Computed values

We ran GGA-PBE on SiSbAsO7 (P63) (at 5 GPa) and found that its electron band mass is 0.47 m0.
We ran GGA-PBE on cubic AlNi₂O₄ (Fd-3m, no. 227) and found that its cell volume per atom is 10 Å³ per atom.
We ran PET-OMAD-S (machine-learned potential) on tetragonal Ga₃PSb₂ (I4/mmm, no. 139) (remark: doubtful: it relaxed to a cell whose proportions differ from the given one's by over 8%) and found that its formation energy from the elements is 0.0 eV atom⁻¹.
When Rb2GeS3 (C2/m) (+1.5% biaxial strain in the (001) plane) is calculated with GGA-PBEsol, the theoretical electronic band gap is 2.2 eV.
When PbBi6Te10 (R-3m) is calculated with optB88-vdW, the theoretical minimum direct band gap is 0.176 eV.
We ran SevenNet-0 (machine-learned potential) on monoclinic AgNi₂Pt₆Fe₃ (C2/m, no. 12) and found that its cell volume per atom is 14 Å³ per atom.
We ran PET-OMAD-S (machine-learned potential) on tetragonal AlIn₂As₃ (I-4m2, no. 119) and found that its C44 is 36.64 GPa, its polycrystalline Poisson's ratio ν (Hill average) is 0.294, its empirical-model Hv is 4.141 GPa, its longitudinal acoustic velocity (polycrystalline average) is 4.313 km s⁻¹, its polycrystalline shear wave velocity is 2.328 km s⁻¹ and its elastic Debye temperature θD is 260.1 K.
When C40 NbSi₂ is calculated with GGA-PBE, the cell volume per atom is 15 Å³ per atom. When it is measured, the volume is 14.60 Å³/atom (diffraction).
We ran vdW-DF on orthorhombic Ir₃RhO₈ (Cmmm, no. 65) and found that its theoretical electronic band gap is 0.0 eV.
When trigonal TiSi₂C₂Sn (P3m1, no. 156) is calculated with LDA, the N(E) within ~0.2 eV of EF is 0.491 states/eV per atom.
We ran GGA-PBE on Fe4PtNi3 (Cmmm) (+1% uniaxial strain along [010]) and found that its total magnetic moment per atom is 1.6 μ_B/atom.
We ran r²SCAN on RhNiAuZn (F-43m) and found that its theoretical electronic band gap is 0.0 eV.
We ran GGA-PBEsol on orthorhombic SnGe₂SiO₈ (Cmmm, no. 65) and found that its lowest zone-center optical phonon frequency (negative if imaginary) is 147.8 cm^-1, its average high-frequency dielectric constant is 4.239 and its long-wavelength refractive index n∞ averaged over polarisation directions is 2.059.
When orthorhombic V₃CrO₆F₂ (Amm2, no. 38) is calculated with PBE+U, the cell length a is 12.01 Å, the unit-cell parameter b is 6.412 Å and the c is 6.880 Å.
When K2CaC2O6 (R-3m) (-1.5% biaxial strain in the (0001) plane) is calculated with r²SCAN, the out-of-plane strain ε⊥ for the (0001) orientation is 1.864 %.
We ran MACE-MPA-0 (machine-learned potential) on tetragonal NiSi₃P₄ (I-42m, no. 121) and found that its formation energy from the elements is -0.3 eV atom⁻¹.
When tetragonal SnF₄ (I4/mmm, no. 139) ((001) biaxial strain, ε = -0.8%) is calculated with r²SCAN+D3(BJ) (remark: doubtful), the minimum distance from F to its nearest neighbors is 1.901 Å.
We ran Stillinger-Weber (force field) on orthorhombic Zn₄S₂SeTe (Pmm2, no. 25) ((010) biaxial strain, ε = -1%) and found that its elastic strain energy is 2.111 meV/atom and its mean biaxial stress (tension positive) is -1.500 GPa.
We ran PET-OMAD-S (machine-learned potential) on monoclinic GeSi₂N₄ (Pm, no. 6) (+3% uniaxial deformation along [010]) and found that its cell volume per atom is 11 Å³ per atom.
We ran LDA on orthorhombic ordered Sn₀.₅Ge₀.₅S (Pmn2₁, no. 31) (remark: doubtful) and found that its electron band mass is 0.26 m0.
When orthorhombic CaCO₃ (Pnma, no. 62) (+1.6% equibiaxial strain in (001), other strain components zero) is calculated with r²SCAN, the elastic strain energy is 3.018 meV/atom and the mean biaxial stress (tension positive) is 2.846 GPa.
When monoclinic Al₂GaInO₆ (Cm, no. 8) is calculated with GGA-PBEsol, the cell length a is 12.44 Å, the unit-cell parameter b is 3.086 Å, the c is 5.843 Å, the density ρ is 5.072 g/cm3, the avg. NN distance rNN is 1.828 Å and the conventional unit-cell parameter β is 102.6 deg.
When tetragonal PbCsIBr₂ (P4/mmm, no. 123) is calculated with GGA-PBE, the theoretical minimum direct band gap is 1.552 eV.
When Y2Ge2O5 (P-3m1) (on the lattice of Sc2Ge2O5) is calculated with rVV10, the avg. NN distance rNN is 2.248 Å and the mean bond length between the Y site and its 3 nearest neighbours is 2.096 Å.